Calculations on ScGaO3 (P6_3/mmc) with CHGNet 0.3.0 (machine-learned potential) yield a volume of 11.4 Å³/atom.
With vdW-DF2, we obtain for columbium (Nb) (Im-3m) (under uniaxial strain of -0.75% in the [001] direction) a resistivity times mean free path, ρλ (in the basal plane) of 4.132 10⁻¹⁶ Ω m², a resistivity times mean free path, ρλ (along c) of 4.060 10⁻¹⁶ Ω m², an energy relative to the unstrained cell of 0.527 meV/atom and a uniaxial stress, positive in tension of -0.932 GPa.
Calculations on Cs2SrCaBr6 (Fm-3m) with PET-MAD-S 1.6 (machine-learned potential) yield a shear modulus (Hill average) of 10.79 GPa, a Young's modulus (Hill average) of 27.49 GPa, an elastic constant C11 of 47.67 GPa, an elastic constant C12 of 6.50 GPa, an elastic constant C44 of 6.79 GPa and a Poisson's ratio (Hill average) of 0.274.
With PET-OMat-S (machine-learned potential), we obtain for CuAg2SnSe4 (I-4) an elastic constant C44 of 16.47 GPa, a Poisson's ratio (Hill average) of 0.385, a longitudinal speed of sound in a polycrystal of 3.460 km/s, a transverse speed of sound in a polycrystal of 1.496 km/s and an elastic Debye temperature of 169.5 K.
With DD-r2SCANH+SOC, we obtain for BeZn4SeTe4 (Imm2) (biaxial ε_∥ = +1.5%, (001) plane) a calculated band gap of 2.44 eV.
Calculations on CoNbO3 (R-3) with GGA-PBEsol (remark: not the ground state) yield a volume of 10.6 Å³/atom.
Calculations on VZr2 (P6/mmm) with SOGGA yield a lowest optical phonon at the zone centre (negative if imaginary) of 25.22 cm⁻¹.
Calculations on Ru3Cu (Pmmm) with HSE yield an energy of formation of 0.28 eV/atom.
Calculations on Nb8Ni3Ru (C2/m) (-1% biaxial strain in the (001) plane) with r²SCAN (remark: without LO-TO splitting) yield a top optical phonon of 262 cm-1.
Calculations on HfTi3Rh4As4 (P-43m) with GGA-PBEsol yield a bulk modulus of 171 GPa.
With LDA, we obtain for ScBiAs2Se4Te2 (Cm) a mean electron mass of 0.22 m_e.
Calculations on CsLaHgBr6 (P312) (under 1 GPa) with GGA-PBEsol yield a mean electronic relative permittivity of 3.642, a long-wavelength refractive index (mean over directions) of 1.908 and a birefringence (extraordinary less ordinary index) of -0.116.
Calculations on Fr2AgAsCl6 (Fm-3m) ((001)-plane biaxial strain: +2.4%, cell clamped out of plane) with r²SCAN yield an energy relative to the unstrained cell of 6.228 meV/atom and a mean in-plane stress, positive in tension of 1.305 GPa.
Calculations on stannite Cu2ZnGeSe4 (I-42m) (on the lattice of Cu2ZnSnSe4) with HSE yield a calculated smallest direct gap of 0.615 eV. Experiment gives unstrained Cu2ZnGeSe4 (I-4) a band gap of 1.38 eV (powder, diffuse reflectance).
With GGA-PBEsol, we obtain for Zn2HfO4 (C2/m) a bulk modulus of 107 GPa.
With r²SCAN, we obtain for Ca3SeSiC2 (Cmmm) an energy of formation of -0.38 eV/atom.